Computed values

Cd4SSeTe2 (P2/m) by PET-MAD-S 1.6 (machine-learned potential) -> formation energy per atom -0.5 eV/atom
ordered Mg0.5Zn0.5Ni (Fm-3m), constrained to the MgNi2Sn lattice by GGA-PBEsol -> mean nearest-neighbour (NN) spacing 2.638 Å, Zn-site bond length averaged over the 8 nearest neighbours 2.638 Å
ordered W0.5Mo0.5Se2, free-standing 2D crystal by vdW-DF-C09 -> IP 5.5 eV
cubic perovskite RbZnF3 (Pm-3m), biaxially strained by +2% in the (110) plane by GGA-PBEsol -> mass density 4.877 g/cm³, mean nearest-neighbour (NN) spacing 2.224 Å, shortest center-to-vertex distance in the F coordination polyhedron 2.056 Å, distance from F to its farthest first-shell neighbor 2.093 Å, (110) out-of-plane strain -1.611 %
ScInGa2O6 (Cm), +2% biaxial strain in the (001) plane by DFT-LDA -> electron band mass 0.24 m₀
ordered In0.5Ga0.5S0.5Se0.5, free-standing 2D crystal by DFT-LDA -> IP 5.9 eV
ordered PbHf0.5Ti0.5O3 (Pmm2) by MACE-MPA-0 (machine-learned potential) (remark: without LO-TO splitting) -> maximum zone-center phonon frequency (no LO-TO splitting) 690 cm^-1
purple plague (AuAl2), +0.8% uniaxial strain parallel to [001] by GGA-PBEsol -> cell volume per atom 18 Å³/atom; vs experimental value: unstrained AuAl2 (Fm-3m): volume = 18.00 Å³/atom (diffraction)
LaBiAl2O6 (I-42m), biaxially strained by -1.5% in the (001) plane by CHGNet 0.3.0 (machine-learned potential) -> E_strain 4.729 meV atom⁻¹, average in-plane stress (tensile positive) -4.445 GPa
ordered AlP0.5As0.5 (P3m1), biaxially strained by +3.6% in the (0001) plane by GW (G₀W₀@LDA) -> calculated E_g 1.7 eV
SnCoZr2Ge3 (Cmcm) by GGA-PBE -> cell volume per atom 18 Å³/atom
Hf2SnO6 (P-3m1) by GGA-PBEsol -> wavenumber of the lowest-lying optical phonon at the Brillouin zone centre (negative if imaginary) 88.05 cm^-1
SnGe2Te3 (P3m1) by DFT-LDA -> G_H 30.74 GPa, E_Hill 74.24 GPa, elastic stiffness c11 99.92 GPa, elastic stiffness c12 19.76 GPa, elastic stiffness c13 26.24 GPa
Tl3AsSe3 (R3m) by HSE06 hybrid DFT -> calculated E_g 1.3 eV; vs experimental value: band gap = 1.3 eV
ordered Sn0.5Ge0.5Se (Pmc21), biaxially strained by +0.5% in the (001) plane by rev-vdW-DF2 -> direction-averaged hole mass m_h (harmonic mean) 0.377 m₀, E_strain 0.264 meV atom⁻¹, average in-plane stress (tensile positive) 0.398 GPa
In2BAlN4 (I-4), +1% biaxial strain in the (001) plane by GGA-PBEsol -> (001) out-of-plane strain -1.271 %
Fe2CoPtNi8 (Amm2), -3.6% uniaxial strain parallel to [001] by GGA-PBEsol -> cell volume per atom 11 Å³/atom
PbSnO2 (Cmc21) by r2SCAN+rVV10 (remark: doubtful: it includes the strain energy of another functional's geometry) -> formation energy per atom -1.3 eV/atom
MoCo2B4 (Immm), biaxially strained by +1.5% in the (010) plane by r2SCAN meta-GGA -> calculated E_g 0.0 eV
rock-salt ZrN (Fm-3m) by r2SCAN meta-GGA -> N(E) within ~0.2 eV of E_F 0.320 states/eV per atom, average v_F 10.54 10⁵ m/s
ZnSnBi2 (R3m) by PET-MAD-S 1.6 (machine-learned potential) -> wavenumber of the lowest-lying optical phonon at the Brillouin zone centre (negative if imaginary) 29.79 cm^-1
TiTaSi2 (R-3m), biaxially strained by +1% in the (0001) plane by MACE-MPA-0 (machine-learned potential) -> cell volume per atom 16 Å³/atom
Ag3Pd3Sn2 (P-6m2) by MACE-MPA-0 (machine-learned potential) -> cell volume per atom 18 Å³/atom
HfZr2N3 (I4/mmm), biaxially strained by -1% in the (100) plane by GGA-PBEsol -> N(E) within ~0.2 eV of E_F 0.302 states/eV per atom, E_strain 4.064 meV atom⁻¹, average in-plane stress (tensile positive) -5.561 GPa
NbNiAl2 (I-4m2), +1% uniaxial strain parallel to [100] by GGA-PBEsol -> calculated E_g 0.0 eV
TiSeTe, sheet by HSE06 hybrid DFT -> calculated minimum vertical band gap 1.109 eV
In6PSb5 (P-4m2) by PET-OMat-S (machine-learned potential) -> wavenumber of the lowest-lying optical phonon at the Brillouin zone centre (negative if imaginary) 29.56 cm^-1
ordered Hf0.25Zr0.75Se2 (P-4m2) by HSE06@PBE -> calculated minimum vertical band gap 1.275 eV
ordered Mg0.5Zn0.5Br2, free-standing 2D crystal by r2SCAN meta-GGA -> calculated minimum vertical band gap 4.290 eV
Hg4BeSeTe4 (R3m) by PET-OMAD-S (machine-learned potential) -> cell volume per atom 31 Å³/atom
ordered W0.5Mo0.5 (Cmmm) by DFT-LDA -> N(E) within ~0.2 eV of E_F 0.556 states/eV per atom, average v_F 7.719 10⁵ m/s
ordered Zr0.25Ti0.75O2 (Immm) by GFN1-xTB (tight binding) (remark: doubtful) -> electron band mass 1.51 m₀